Computed values

Formula, Space group, System, measured, Method, Remark, Result
Lu6PtGe2Si8, Pmm2, compare: mixture, -, DFT-PBEsol, -, V0 (PBEsol) 18.20 Å³/atom; energy of formation ΔEf (GGA-PBEsol) -0.754 eV/atom
NaTi5O4, No. 164, compare: mixture, -, DFT-PBEsol, -, V0 (PBEsol) 11.26 Å³/atom; energy of formation ΔEf (GGA-PBEsol) -2.145 eV/atom
FeSi-type OsSi, P213, compare: mixture, "volume = 13.22 Å³/atom (diffraction), formation enthalpy = -65.2 kJ/mol, or -0.338 eV/atom (298 K)", DFT-PBEsol, -, V0 (PBEsol) 13.34 Å³/atom; energy of formation ΔEf (GGA-PBEsol) -0.407 eV/atom
ErCo3Si2, No. 74, compare: mixture, -, DFT-PBEsol, 4f levels left out, V0 (PBEsol) 12.98 Å³/atom; energy of formation ΔEf (GGA-PBEsol) -0.804 eV/atom
Co3CdN, No. 221, compare: elements, volume = 11.34 Å³/atom (diffraction), DFT-PBEsol, -, V0 (PBEsol) 10.83 Å³/atom; energy of formation ΔEf (GGA-PBEsol) -0.054 eV/atom; maximum atomic moment m_max at the PBEsol level 0.96 μ_B
CaYNi4, No. 216, compare: mixture, -, DFT-PBEsol, -, V0 (PBEsol) 14.67 Å³/atom; energy of formation ΔEf (GGA-PBEsol) -0.311 eV/atom; maximum atomic moment m_max at the PBEsol level 0.00 μ_B
Pa2Ni9P, No. 71, compare: mixture, -, DFT-PBEsol, -, V0 (PBEsol) 12.85 Å³/atom; energy of formation ΔEf (GGA-PBEsol) -0.545 eV/atom
gold, No. 194, compare: elements, Au (Fm-3m): volume = 16.96 Å³/atom (diffraction), DFT-PBEsol, -, V0 (PBEsol) 18.88 Å³/atom; energy of formation ΔEf (GGA-PBEsol) 0.092 eV/atom
ZnIn6Al2SnN10, No. 1, compare: mixture, -, DFT-PBEsol, -, V0 (PBEsol) 13.91 Å³/atom; energy of formation ΔEf (GGA-PBEsol) -0.281 eV/atom
NbPS, No. 71, compare: mixture, volume = 16.08 Å³/atom (diffraction), DFT-PBEsol, -, V0 (PBEsol) 15.77 Å³/atom; energy of formation ΔEf (GGA-PBEsol) -0.949 eV/atom
CaScS2, No. 166, compare: mixture, -, DFT-PBEsol, -, V0 (PBEsol) 19.24 Å³/atom; energy of formation ΔEf (GGA-PBEsol) -2.082 eV/atom
magnesium indium oxide, No. 91, compare: mixture, -, DFT-PBEsol, -, V0 (PBEsol) 12.51 Å³/atom; energy of formation ΔEf (GGA-PBEsol) -1.943 eV/atom
Sc2Ni, No. 227, compare: structure, -, DFT-PBEsol, -, V0 (PBEsol) 17.72 Å³/atom; energy of formation ΔEf (GGA-PBEsol) -0.356 eV/atom
Ca3ZnO4, I-43m, compare: mixture, -, DFT-PBEsol, -, V0 (PBEsol) 12.53 Å³/atom; energy of formation ΔEf (GGA-PBEsol) -2.584 eV/atom
CuMg4O5, Pnnm, compare: mixture, -, DFT-PBEsol, -, V0 (PBEsol) 9.43 Å³/atom; energy of formation ΔEf (GGA-PBEsol) -2.293 eV/atom; maximum atomic moment m_max at the PBEsol level 0.38 μ_B
alpha-ThSi2-type LaSi2, I41/amd, compare: mixture, formation enthalpy = -44.4 kcal/mol (298 K), DFT-PBEsol, -, V0 (PBEsol) 20.99 Å³/atom; energy of formation ΔEf (GGA-PBEsol) -0.727 eV/atom
CoMn3MoN5, No. 186, compare: mixture, -, DFT-PBEsol, -, V0 (PBEsol) 8.66 Å³/atom; energy of formation ΔEf (GGA-PBEsol) -0.307 eV/atom; maximum atomic moment m_max at the PBEsol level 2.63 μ_B
Pt5Ga3, No. 65, compare: mixture, volume = 14.74 Å³/atom (diffraction), DFT-PBEsol, -, V0 (PBEsol) 14.68 Å³/atom; energy of formation ΔEf (GGA-PBEsol) -0.574 eV/atom
K3Au, No. 63, compare: mixture, -, DFT-PBEsol, -, V0 (PBEsol) 45.16 Å³/atom; energy of formation ΔEf (GGA-PBEsol) -0.089 eV/atom
C15 ThIr2, -, compare: mixture, "volume = 18.73 Å³/atom (diffraction), formation enthalpy = -234 kJ/mol (give or take 0.035, by high-temperature direct synthesis calorimetry)", DFT-PBEsol, -, V0 (PBEsol) 18.42 Å³/atom; energy of formation ΔEf (GGA-PBEsol) -0.795 eV/atom
BiMg16Si7O31F, R3m, compare: mixture, -, DFT-PBEsol, -, V0 (PBEsol) 9.85 Å³/atom; energy of formation ΔEf (GGA-PBEsol) -2.754 eV/atom
ErNiSn, P63mc, compare: structure, ErNiSn (Pnma): volume = 19.88 Å³/atom (diffraction), DFT-PBEsol, 4f levels left out, V0 (PBEsol) 19.48 Å³/atom; energy of formation ΔEf (GGA-PBEsol) -0.664 eV/atom
TiNb7N12, No. 6, compare: mixture, -, DFT-PBEsol, -, V0 (PBEsol) 9.68 Å³/atom; energy of formation ΔEf (GGA-PBEsol) -1.147 eV/atom
UNi2P2, No. 139, compare: structure, -, DFT-PBEsol, -, V0 (PBEsol) 13.53 Å³/atom; energy of formation ΔEf (GGA-PBEsol) -0.824 eV/atom; maximum atomic moment m_max at the PBEsol level 1.15 μ_B